Simulation summary

| crystal | symmetry | system | expt. | functional | mean atomic volume [Å³/atom] |
|---|---|---|---|---|---|
| CuAgSb2Se4 | Pmn21 | - | - | MACE-MPA-0 (machine-learned potential) | 26.4 |
| C16H8N2 | P-1 | at 2 GPa | C16H8N2 (P-1) at ambient pressure: volume = 10.38 Å³/atom (103 K, diffraction) | rVV10 | 9.2 |
| tetragonal europium hydride chloride | P4/nmm | under uniaxial strain of +1% in the [110] direction | - | DFT (r2SCAN) | 18.7 |
| BaAl4O7 | C2/c | +2.4% uniaxial strain along [001] | - | DFT (r2SCAN) | 14.0 |
| monoclinic copper germanium selenide | Cm | - | Cu2GeSe3 (Cc): volume = 21.48 Å³/atom (293 K, diffraction) | hybrid DFT (HSE06) | 22.0 |
| trigonal Pb2CdBr6 | P-31m | - | - | DFT (LDA) | 30.0 |
| CoPdNi | Imm2 | +1.6% biaxial strain in the (001) plane | - | EAM (force field) | 12.7 |
| trigonal Ba3CaRh2O8 | P-3m1 | - | - | DFT (PBEsol) | 16.0 |
| Sr4AuZn3 | Pmm2 | - | - | vdW-DF2 | 31.5 |
| triclinic C10H5FN2 | P-1 | under an applied pressure of 1.5 GPa | C10H5FN2 (P-1) at ambient pressure: volume = 11.77 Å³/atom (293 K, diffraction) | DFT (LDA) | 9.3 |
| trigonal KZnCoH6 | P312 | under an applied pressure of 15 GPa | - | DFT (PBEsol) | 7.5 |
| monoclinic Mo2GaC | C2/m | - | - | DFT (r2SCAN) | 13.3 |
| orthorhombic Ni5Al6 | Immm | - | - | hybrid DFT (HSE06) | 12.5 |
| tetragonal AgAuZnSiSe4 | I-4 | - | - | WC | 23.6 |
| hexagonal Ca2PdCuP2 | P-6m2 | (0001) plane strained biaxially by +1% | - | DFT (PBEsol) | 19.0 |
| CrC | Fm-3m | -3% biaxial strain in the (001) plane | - | DFT (PBEsol) | 7.8 |